DFT results

In6ScCa (P4/mmm) | vdW-DF-C09 | mean density of states in a window of roughly ±0.2 eV centred on E_F: 0.546 states/eV per atom
Hf2InRbO6 (P4/mmm) | MACE-MPA-0 (machine-learned potential) | elastic stiffness coefficient c44: 45.41 GPa | Voigt-Reuss-Hill Poisson ratio ν_VRH: 0.270 | speed of sound (longitudinal, polycrystalline): 5.548 km s⁻¹ | transverse elastic wave velocity in the polycrystal: 3.116 km s⁻¹ | elastic Debye temperature θ_D: 415.2 K
double perovskite Mn2NdBaO6 | r2SCAN meta-GGA (remark: doubtful: it includes the strain energy of another functional's geometry) | formation energy per atom: -2.8 eV per atom
Li2MgSiSe4 (I-42m) | OFR2 | volume: 23 A^3/atom
Ti3B2O (C2/m) | r2SCAN+D3(BJ)-ATM | computed E_gap: 0.0 eV
Cr3Ge (Fm-3m) | DFT (PBEsol) | computed E_gap: 0.0 eV; vs observed: Cr3Ge (A15, Pm-3n): band gap = 0 eV (a metal, no gap)
SiGeC2 (P3m1), P = 2 GPa | SevenNet-l3i5 (machine-learned potential) | volume: 11 A^3/atom
SrNaSb (P6_3/mmc) | DFT-LDA | formation energy per atom: -0.9 eV per atom
RhLuLiSb (F-43m) | PBEsol+DMFT | highest long-lived on-site d-electron moment in the paramagnetic (PM) phase: 0.000 μB | maximum equal-time d-shell moment: 1.133 μB
potassium aurate (KAuO2) (Cmcm) | DFT (PBEsol) (remark: doubtful) | formation energy per atom: -0.8 eV per atom
CuNi3Co3 (Cm) | PBEsol+DMFT | highest long-lived on-site d-electron moment in the paramagnetic (PM) phase: 1.077 μB | maximum equal-time d-shell moment: 1.682 μB | mass enhancement m*/m: 2.578
HfCs2F4I2 (I4/mmm) | PET-MAD-S 1.6 (machine-learned potential) | incompressibility: 12 GPa
TlSnAgS3 (Cmcm), (001)-plane biaxial strain: +1.6% | DFT-LDA (remark: doubtful) | optical constant k at λ = 589 nm: 1.327
Cd3Ge5Se2Te6 (Cm) | r2SCAN meta-GGA | computed E_gap: 0.0 eV
perovskite BiSrO3, (010)-plane biaxial strain: +1.5% | M06-HF | computed E_gap: 6.5 eV
Cu6TiZr2Hf3 (Cmm2) | HSE06 hybrid DFT | computed E_gap: 0.0 eV
CrRbS2O8 (P-3) | LDA+U | largest on-site spin moment: 2.871 μB
Ga6AlAs6Sb (R3m), +1.5% biaxial strain in the (11-20) plane | DFT (PBEsol) | volume: 24 A^3/atom
Cs4K2SbP (P-6m2), -1% uniaxial strain along [0001] | DFT (PBEsol) (remark: doubtful: the gap is so narrow that the bands may be inverted) | electron band mass: 0.16 m_0
CdSn4Se2Te3 (R3m) | MACE-MPA-0 (machine-learned potential) | elastic stiffness coefficient c44: 14.36 GPa | Voigt-Reuss-Hill Poisson ratio ν_VRH: 0.326 | speed of sound (longitudinal, polycrystalline): 2.845 km s⁻¹ | transverse elastic wave velocity in the polycrystal: 1.445 km s⁻¹ | elastic Debye temperature θ_D: 155.3 K
Ni3Te2 (Cmcm) | DFT (PBEsol) | volume: 16 A^3/atom; vs observed: Ni3Te2 (P21/m): volume = 17.41 Å³/atom (diffraction)
C12H10I2ZnN2O4 (P-1) | HSE06+D3 | computed E_gap: 2.4 eV
ZnCd5S5Te (P3m1) | Stillinger-Weber (force field) (remark: without LO-TO splitting) | top zone-centre optical mode: 439 cm^-1
YTaO4 (P-4m2) | DFT (PBEsol) (remark: without LO-TO splitting) | top zone-centre optical mode: 664 cm^-1; vs observed: YTaO4 (M fergusonite (monoclinic)): highest zone-centre phonon = 825 cm⁻¹ (Raman-active modes only, Raman spectroscopy)